DFT results

DFT-PBEsol gives tetragonal Zr$_4$TaC$_5$ (I4/mmm, no. 139) a volume of 12 Å³/atom.
PET-OMAD-S (machine-learned potential) predicts that trigonal Zn$_2$SSe (P3m1, no. 156) has a volume of 21 Å³/atom.
CHGNet 0.3.0 (machine-learned potential) predicts that VNbO4 (Cmmm) (+1% biaxial strain in the (010) plane) has a volume of 12 Å³/atom.
DFT-PBEsol predicts that hexagonal Pd$_6$AlBBi (P$\bar{6}$, no. 174) (under uniaxial strain of -1.2% in the [0001] direction) has a volume of 15 Å³/atom.
PBE+D3(BJ) predicts that LuIn2Bi2As (P-6m2) has a volume of 36 Å³/atom.
DFT-PBEsol gives rhombohedral Na$_2$Br$_3$ (R$\bar{3}$c, no. 167) a volume of 28 Å³/atom.
GFN1-xTB (tight binding) gives monoclinic PdNi$_3$Si$_4$ (Pm, no. 6) (+1.5% equibiaxial strain in (001)) (remark: doubtful: it relaxed to a cell whose proportions differ from the given one's by over 8%) a volume of 15 Å³/atom.
DFT-r2SCAN gives tetragonal Na$_2$CaSiO$_4$ (sodium calcium orthosilicate) (I$\bar{4}$2m, no. 121) a volume of 12 Å³/atom. In experiments on Na2CaSiO4 (P213), the volume is 13.08 Å³/atom (diffraction).
DFT-PBEsol predicts that tetragonal CaH$_2$GeO$_4$ (I$\bar{4}$2d, no. 122) (at 6 GPa) has a volume of 10 Å³/atom.
DFT-PBEsol gives monoclinic Pb$_4$Mg$_4$S$_7$Se (Cm, no. 8) (+1% equibiaxial strain in (100)) a volume of 27 Å³/atom.
PET-OMat-S (machine-learned potential) predicts that tetragonal Ga$_2$AsBi (P$\bar{4}$m2, no. 115) (remark: doubtful: it relaxed to a cell whose proportions differ from the given one's by over 8%) has a volume of 23 Å³/atom.
PET-OMAD-S (machine-learned potential) gives orthorhombic PtNiSi$_2$ (Pmc2$_1$, no. 26) (under uniaxial strain of -3.6% in the [010] direction) a volume of 13 Å³/atom.